With DFT-r2SCAN, we obtain for ordered Ga$_{0.25}$Al$_{0.75}$N [No. 38] (under biaxial strain of -1.5% in the (001) plane) a cell volume per atom of 10.5 A^3/atom. Calculations on Al1 As2 Ga2 In1 Sb2 [No. 38] with DFT (LDA) yield a cell volume per atom of 26.7 A^3/atom. With SCAN, we obtain for tetragonal perovskite potassium niobate a cell volume per atom of 12.9 A^3/atom. Experiment gives it a volume of 12.98 Å³/atom (diffraction). Calculations on 2H-tantalum diselenide (uniaxially strained by +1.6% along [1$\bar{1}$00]) with rVV10 yield a cell volume per atom of 23.3 A^3/atom. Experiment gives unstrained TaSe2 (P63/mmc) a volume of 21.58 Å³/atom (diffraction). Calculations on GaAl4P2As3 [I-4m2] (+1.5% uniaxial strain along [110]) with DFT-r2SCAN yield a cell volume per atom of 22.0 A^3/atom. Calculations on Ni1 Pd1 [No. 221] with DFT-r2SCAN yield a cell volume per atom of 12.9 A^3/atom. With DFT-HSE06, we obtain for Ge1 Nb5 [No. 10] a cell volume per atom of 17.3 A^3/atom. Calculations on I4 Rb1 S1 Ta1 [No. 5] with DFT (LDA) yield a cell volume per atom of 33.9 A^3/atom. Calculations on ordered Mg$_{0.5}$Zn$_{0.5}$O [No. 59] (under biaxial strain of +2% in the (100) plane) with PET-MAD-S 1.6 (machine-learned potential) yield a cell volume per atom of 9.8 A^3/atom. Calculations on As1 Cs1 Li1 Na1 [No. 160] with DFT (LDA) yield a cell volume per atom of 30.1 A^3/atom. With DFT-r2SCAN, we obtain for Hg1 Mg1 S5 Zn3 [No. 160] a cell volume per atom of 21.4 A^3/atom. Calculations on T2-MgAl$_2$C$_2$ [No. 164] with r2SCAN+D4 yield a cell volume per atom of 11.3 A^3/atom. When MgAl2C2 (P-3m1) is measured, the volume is 11.49 Å³/atom (298 K, diffraction). Calculations on Ba2 Li1 Pd1 [No. 160] with DFT-PBEsol yield a cell volume per atom of 35.9 A^3/atom. With DFT-r2SCAN, we obtain for disilicon dinitride oxide [No. 36] (under biaxial strain of +1.6% in the (100) plane) a cell volume per atom of 12.2 A^3/atom. As measured, unstrained Si2N2O (Cmc21) has a volume of 11.81 Å³/atom (diffraction). Calculations on Cu4 S3 Se5 Si2 Zn2 [No. 1] with CHGNet 0.3.0 (machine-learned potential) yield a cell volume per atom of 20.5 A^3/atom. With DFT-r2SCAN, we obtain for ordered Zn$_{0.5}$Mg$_{0.5}$ [No. 166] a cell volume per atom of 18.4 A^3/atom.